Relaxed structures from a DFT study of interstitial P in MoSi2 (P6222)

They can include metastable forms and reference structures, such as a clean host or a free molecule. Learned potentials proposed many of the starting structures, and made any amorphous part.

A periodic cell (Mo24PSi48, charge -3, net moment 2 μB), relaxed in DD-RSH-CAM with forces of up to 0.18 eV/Å left:
73
Lattice="0 -7.9397 -6.5772 0 -7.9397 6.5772 -9.1679 0 -6.5772" pbc="T T T"
Si -8.098 -8.594 -10.93
Mo -8.027 -9.944 -8.784
Si -5.722 -8.661 -8.765
Mo -5.774 -6 -8.803
Si -8.028 -7.307 -8.739
Si -7.988 -4.637 -8.726
Si -4.645 -6.787 -6.775
Mo -2.29 -8.038 -6.698
Si -6.886 -10.614 -6.583
Mo -6.86 -8.004 -6.583
Si -6.843 -5.254 -6.553
Si -6.876 -2.675 -6.552
Si -6.958 -13.211 -6.526
Si -4.594 -9.294 -6.55
Si -9.077 -6.714 -6.48
Mo -9.142 -3.915 -6.478
Mo -4.611 -11.9 -6.448
Mo -3.444 -5.967 -4.964
Mo -8.084 -13.898 -4.405
Si -8.056 -11.274 -4.379
Si -3.406 -11.246 -4.379
Mo -5.788 -9.942 -4.391
Si -8.008 -8.612 -4.373
Si -3.455 -8.549 -4.413
Si -5.684 -7.254 -4.413
Si -1.218 -7.22 -4.385
Mo -7.975 -5.978 -4.395
Si -5.63 -4.718 -4.357
Si -1.189 -4.68 -4.417
Si -3.422 -3.417 -4.41
Si -7.952 -3.343 -4.355
Si -5.738 -15.306 -4.337
Si -5.803 -12.562 -4.338
Mo -1.164 -9.873 -4.348
Mo -5.711 -2.043 -4.342
P -3.061 -6.197 -2.831
Mo -3.457 -9.983 -2.257
Si -3.45 -15.272 -2.243
Mo -1.108 -13.898 -2.23
Si -3.441 -12.556 -2.238
Si -5.783 -11.256 -2.199
Si -1.181 -11.223 -2.197
Mo -8.034 -9.955 -2.183
Si -5.872 -8.631 -2.241
Si -8.011 -4.65 -2.176
Si -5.767 -3.406 -2.184
Si -1.116 -3.357 -2.188
Mo -3.451 -2.037 -2.219
Si -1.16 -8.537 -2.149
Si -8.044 -7.273 -2.147
Mo -5.869 -5.994 -2.013
Mo -0.93 -5.935 -1.954
Si -3.377 -4.401 -1.846
Si -3.841 -7.685 -1.652
Si -2.231 -13.111 -0.194
Mo -4.591 -11.861 -0.104
Si -0.032 -14.633 0.008
Mo -0.003 -11.887 -0.019
Si -2.279 -10.568 -0.005
Si -4.643 -9.353 0.045
Si -0.004 -9.274 0.001
Si -2.247 -2.64 0.021
Si -0.01 -1.33 0.03
Mo -6.897 -8.02 0.094
Mo -2.186 -7.992 0.141
Si -2.235 -5.313 0.128
Si -4.679 -6.567 0.182
Mo -1.121 -9.954 2.218
Si -3.458 -8.652 2.194
Si -1.097 -7.303 2.236
Mo -3.449 -5.956 2.241
Si -1.151 -4.584 2.227
Si -1.085 -8.631 4.378

A periodic cell (Mo24PSi48, charge -3), relaxed in DD-RSH-CAM with forces of up to 0.23 eV/Å left:
73
Lattice="0 -7.9397 -6.5772 0 -7.9397 6.5772 -9.1679 0 -6.5772" pbc="T T T"
Si -8.085 -8.606 -10.929
Mo -8.043 -9.925 -8.763
Si -5.71 -8.653 -8.753
Mo -5.739 -5.992 -8.804
Si -7.962 -7.32 -8.735
Si -7.931 -4.614 -8.709
Si -4.621 -6.779 -6.757
Mo -2.289 -8.052 -6.704
Mo -6.84 -8.012 -6.55
Si -6.978 -13.178 -6.506
Mo -4.616 -11.91 -6.453
Si -6.894 -10.595 -6.542
Si -4.585 -9.308 -6.543
Si -6.823 -5.248 -6.527
Mo -9.129 -3.912 -6.459
Si -6.872 -2.675 -6.542
Si -9.063 -6.734 -6.442
Mo -3.407 -5.964 -4.925
Mo -8.065 -13.91 -4.419
Si -8.052 -11.277 -4.36
Si -3.4 -11.238 -4.378
Mo -5.759 -9.942 -4.363
Si -8.007 -8.617 -4.362
Si -3.434 -8.538 -4.41
Si -5.652 -7.237 -4.389
Si -1.179 -7.241 -4.432
Mo -7.971 -5.983 -4.373
Si -1.165 -4.689 -4.389
Si -3.422 -3.406 -4.421
Si -5.74 -15.303 -4.348
Si -5.795 -12.561 -4.342
Mo -1.169 -9.874 -4.345
Si -5.599 -4.74 -4.308
Si -7.955 -3.343 -4.344
Mo -5.728 -2.029 -4.335
P -2.793 -6.141 -2.802
Si -3.451 -15.289 -2.244
Mo -1.126 -13.899 -2.227
Si -3.433 -12.556 -2.235
Si -5.766 -11.244 -2.186
Si -1.175 -11.227 -2.203
Mo -8.037 -9.964 -2.182
Mo -3.446 -9.93 -2.224
Si -5.873 -8.614 -2.221
Si -1.123 -8.509 -2.165
Si -8.053 -4.646 -2.161
Si -5.889 -3.354 -2.166
Si -1.151 -3.402 -2.184
Mo -3.472 -2.085 -2.217
Si -8.073 -7.299 -2.147
Si -3.831 -4.502 -2.078
Mo -5.927 -5.943 -1.965
Mo -0.772 -5.953 -1.935
Si -3.844 -7.585 -1.782
Si -2.238 -13.114 -0.183
Mo -4.583 -11.855 -0.098
Si -0.027 -14.638 -0.007
Mo -0.017 -11.871 -0.01
Si -2.285 -10.576 0.011
Si -4.632 -9.323 0.032
Si -0.015 -9.278 0.011
Si -2.267 -5.282 0.025
Si -2.263 -2.68 -0.015
Si -0.013 -1.35 0.031
Mo -6.91 -8.03 0.078
Mo -2.272 -7.995 0.101
Si -4.664 -6.588 0.16
Mo -1.123 -9.944 2.217
Si -3.467 -8.666 2.197
Si -1.115 -7.321 2.235
Mo -3.436 -5.979 2.222
Si -1.166 -4.605 2.202
Si -1.091 -8.66 4.383

A periodic cell (Mo24PSi48, charge +3, net moment 2 μB), relaxed in DD-RSH-CAM:
73
Lattice="0 -7.9397 -6.5772 0 -7.9397 6.5772 -9.1679 0 -6.5772" pbc="T T T"
P -9.163 -7.956 -12.126
Si -7.655 -8.529 -10.672
Si -7.976 -4.625 -8.772
Mo -8.025 -9.935 -8.743
Si -5.681 -8.579 -8.744
Si -8.056 -7.226 -8.699
Mo -5.712 -5.949 -8.742
Si -8.891 -14.234 -6.892
Si -6.779 -13.155 -6.562
Mo -4.583 -11.91 -6.567
Si -6.857 -10.592 -6.573
Si -4.601 -9.25 -6.586
Mo -2.32 -8.002 -6.593
Mo -6.88 -7.936 -6.574
Si -4.584 -6.65 -6.576
Si -6.873 -5.261 -6.572
Mo -9.164 -3.996 -6.581
Si -6.883 -2.656 -6.581
Mo -4.583 -3.972 -6.541
Si -5.629 -15.164 -4.394
Mo -7.962 -13.885 -4.359
Si -7.994 -11.266 -4.386
Mo -5.736 -9.926 -4.38
Mo -1.222 -9.931 -4.358
Si -8.036 -8.603 -4.412
Si -3.538 -8.65 -4.389
Si -5.727 -7.286 -4.389
Mo -3.446 -5.966 -4.389
Mo -8.035 -5.948 -4.395
Si -1.142 -4.658 -4.397
Si -5.778 -4.604 -4.387
Si -8.029 -3.279 -4.399
Si -3.394 -3.334 -4.387
Mo -5.724 -1.974 -4.389
Si -5.741 -12.544 -4.345
Si -3.433 -11.272 -4.345
Si -1.501 -7.338 -4.106
Si -8.003 -7.328 -2.277
Si -3.469 -15.23 -2.189
Mo -1.16 -13.889 -2.226
Si -3.432 -12.57 -2.165
Si -1.199 -11.255 -2.195
Si -5.742 -11.25 -2.164
Mo -8.012 -9.934 -2.226
Mo -3.463 -9.932 -2.163
Si -5.707 -8.59 -2.188
Si -3.491 -7.302 -2.17
Mo -5.717 -5.938 -2.219
Mo -1.15 -5.947 -2.164
Si -7.974 -4.589 -2.235
Si -3.439 -4.624 -2.191
Si -1.201 -3.353 -2.237
Si -5.734 -3.319 -2.191
Mo -3.457 -2.003 -2.218
Si -1.121 -8.65 -2.126
Si -0.291 -1.654 -0.326
Si -2.286 -13.224 -0.006
Mo 0 -11.886 -0.005
Si -2.295 -10.619 0.005
Si -4.585 -9.228 0.001
Si 0.001 -9.225 0.018
Mo -6.843 -7.872 -0.013
Mo -2.286 -7.943 0.003
Si -0.002 -6.653 0.021
Si -4.565 -6.628 -0.011
Si -2.31 -5.289 0.006
Si -2.392 -2.726 0.019
Mo -1.139 -9.927 2.181
Si -3.443 -8.593 2.189
Si -1.135 -7.274 2.164
Mo -3.439 -5.951 2.198
Si -1.177 -4.611 2.194
Si -1.173 -8.55 4.297

A periodic cell (Mo24PSi48, charge +3), relaxed in DD-RSH-CAM with forces of up to 0.15 eV/Å left:
73
Lattice="0 -7.9397 -6.5772 0 -7.9397 6.5772 -9.1679 0 -6.5772" pbc="T T T"
P -9.163 -7.958 -12.093
Si -7.641 -8.523 -10.68
Si -7.992 -4.63 -8.787
Mo -8.013 -9.926 -8.745
Si -5.678 -8.573 -8.744
Si -8.059 -7.217 -8.722
Mo -5.715 -5.943 -8.748
Si -8.891 -14.228 -6.871
Si -6.768 -13.155 -6.567
Mo -9.155 -11.87 -6.582
Mo -4.583 -11.91 -6.562
Si -6.856 -10.589 -6.574
Si -4.606 -9.243 -6.581
Mo -2.334 -7.966 -6.569
Mo -6.878 -7.935 -6.574
Si -4.588 -6.644 -6.573
Si -6.877 -5.267 -6.578
Si -6.881 -2.661 -6.583
Mo -4.582 -3.971 -6.537
Si -5.628 -15.159 -4.391
Mo -7.972 -13.847 -4.421
Si -5.74 -12.542 -4.351
Si -7.999 -11.254 -4.384
Si -3.433 -11.275 -4.353
Mo -1.202 -9.963 -4.421
Mo -5.737 -9.925 -4.385
Si -3.541 -8.654 -4.387
Si -8.043 -8.598 -4.407
Si -5.731 -7.287 -4.384
Mo -8.03 -5.951 -4.391
Mo -3.455 -5.967 -4.387
Si -1.142 -4.651 -4.394
Si -5.778 -4.607 -4.383
Si -8.028 -3.289 -4.395
Si -3.393 -3.331 -4.384
Mo -5.716 -1.975 -4.388
Si -1.517 -7.346 -4.115
Si -8.01 -7.337 -2.256
Si -3.46 -15.221 -2.182
Mo -1.144 -13.885 -2.222
Si -3.427 -12.567 -2.167
Si -5.746 -11.253 -2.167
Si -1.183 -11.249 -2.21
Mo -8.028 -9.935 -2.222
Mo -3.457 -9.936 -2.173
Si -5.718 -8.6 -2.18
Si -3.495 -7.308 -2.169
Mo -1.163 -5.958 -2.167
Mo -5.718 -5.941 -2.205
Si -7.967 -4.586 -2.232
Si -3.442 -4.627 -2.19
Si -1.209 -3.357 -2.235
Si -5.731 -3.316 -2.19
Mo -3.458 -2 -2.205
Si -1.117 -8.657 -2.148
Si -0.291 -1.659 -0.307
Si -2.288 -13.217 -0.007
Si -2.291 -10.614 -0.001
Si -4.58 -9.234 0.003
Si 0.001 -9.219 0.013
Mo -6.829 -7.911 0.015
Mo -2.29 -7.945 0.004
Si -0.002 -6.661 0.016
Si -4.561 -6.636 -0.004
Si -2.312 -5.292 0.003
Mo -0.013 -4.01 -0.007
Si -2.403 -2.725 0.01
Mo -1.144 -9.925 2.187
Si -3.441 -8.592 2.195
Si -1.129 -7.28 2.169
Mo -3.436 -5.952 2.195
Si -1.173 -4.622 2.193
Si -1.169 -8.542 4.318
